We ran PBE on rhombohedral NiPd(11-20) surface (space group R-3m, no. 166) (t_film = 9.4 Å) and found that its calculated band gap is 0.00 eV.
We ran WC on beta-quartz GeO2 (space group P6222, no. 180) and found that its calculated band gap is 3.24 eV. In experiments on GeO2 (rutile, P42/mnm), the band gap is 4.68 eV (10 K, optical absorption).
When a (110) film of RuIrSi2 (about 15 Å thick, with Ni for the outermost Ru) is calculated with rev-vdW-DF2, the calculated band gap is 0.00 eV.
When trigonal InAlYN3(11-20) surface (space group P3m1, no. 156) (t_film = 8.1 Å) is calculated with r²SCAN0, the calculated band gap is 2.68 eV.
When Na2Sb2Te3Se (space group Pm) is calculated with PBE0@PBE, the calculated band gap is 1.77 eV.
When orthorhombic BaPd2SbBi(010) surface (space group Pmm2, no. 25) (t_film = 12.2 Å) is calculated with PBE, the calculated band gap is 0.00 eV.
We ran PBEsol on orthorhombic Ni2CoSi6(001) surface (space group Immm, no. 71) (t_film = 11.3 Å) and found that its calculated band gap is 0.00 eV.
We ran rVV10 on a 2D sheet of rhombohedral SnSb2Te4 (space group R-3m, no. 166) (2-layer-thick film) and found that its calculated band gap is 0.36 eV.
When rhombohedral ordered In0.5Ga0.5P0.5As0.5 (space group R3m, no. 160) is calculated with LDA (remark: doubtful: the gap is so narrow that the bands may be crossed or inverted), the calculated band gap is 0.02 eV.
When monoclinic ordered Mg0.25Cd0.25Zn0.5O (space group P2/m, no. 10) is calculated with HSE06@PBE, the calculated band gap is 2.24 eV.
We ran PBE on monoclinic ordered In0.4Ga0.2Al0.4P(010) surface (space group Cm, no. 8) (t_film = 6.0 Å) and found that its calculated band gap is 0.65 eV.
When a 2D sheet of rhombohedral MoSTe (space group R3m, no. 160) (2-layer-thick film) is calculated with HSE06@PBE, the calculated band gap is 0.57 eV.
When a 2D sheet of rhombohedral PbPTe3 (space group R-3, no. 148) (2-layer-thick film) is calculated with r²SCAN+rVV10, the calculated band gap is 1.24 eV.
We ran r2SCAN on hexagonal VRu3Zr3Si2(10-10) surface (space group P-62m, no. 189) (t_film = 22.9 Å) and found that its calculated band gap is 0.00 eV.
We ran r2SCAN on orthorhombic ordered Cd0.25Hg0.75Se0.5Te0.5 (space group Cmm2, no. 35) and found that its calculated band gap is 0.00 eV.
When orthorhombic Mo2Ti2CN3(100) surface (space group Imm2, no. 44) (t_film = 4.3 Å) is calculated with LDA, the calculated band gap is 0.00 eV.